{"formula": "CrTa₇", "sg": "R3̄m, rhombohedral", "xc": "r2SCAN", "G-modulus [GPa]": 70, "modulus of elasticity [GPa]": 186}
{"formula": "CdMgTe₂", "sg": "P4̄m2, tetragonal", "xc": "r²SCAN+rVV10", "G-modulus [GPa]": 13, "modulus of elasticity [GPa]": 36}
{"formula": "CsPSr", "sg": "Pnma, orthorhombic", "xc": "r2SCAN", "G-modulus [GPa]": 15, "modulus of elasticity [GPa]": 37}
{"formula": "312 MAX phase C₂GeTi₃", "xc": "PBEsol", "G-modulus [GPa]": 141, "modulus of elasticity [GPa]": 338, "measured": "shear modulus 142 GPa (300 K, ultrasonic pulse echo), Young's modulus 347 GPa (polycrystal, 298 K, resonant ultrasound spectroscopy)"}
{"formula": "Ga₃IrTb", "sg": "Pnma, orthorhombic", "xc": "r2SCAN", "G-modulus [GPa]": 47, "modulus of elasticity [GPa]": 124}
{"formula": "SrRu2As2", "sg": "I4/mmm", "xc": "r2SCAN", "G-modulus [GPa]": 43, "modulus of elasticity [GPa]": 110}
{"formula": "Al₂InN₃", "sg": "Cmc2₁, orthorhombic", "xc": "LDA", "G-modulus [GPa]": 99, "modulus of elasticity [GPa]": 253}
{"formula": "AlCaCu₂", "sg": "P6₃/mmc, hexagonal", "xc": "r2SCAN", "G-modulus [GPa]": 34, "modulus of elasticity [GPa]": 87}
{"formula": "Co₂Sn₃Te₃", "sg": "R3̄, rhombohedral", "xc": "r2SCAN", "G-modulus [GPa]": 56, "modulus of elasticity [GPa]": 136}
{"formula": "F₆NpTl₂", "sg": "C2/c, monoclinic", "xc": "r2SCAN", "G-modulus [GPa]": 13, "modulus of elasticity [GPa]": 35}
{"formula": "Fe₂O₇Sr₃", "sg": "I4/mmm, tetragonal", "xc": "r²SCAN+U", "G-modulus [GPa]": 81, "modulus of elasticity [GPa]": 203}
{"formula": "Fe₂Ir", "sg": "Cmcm, orthorhombic", "xc": "r2SCAN", "G-modulus [GPa]": 103, "modulus of elasticity [GPa]": 268}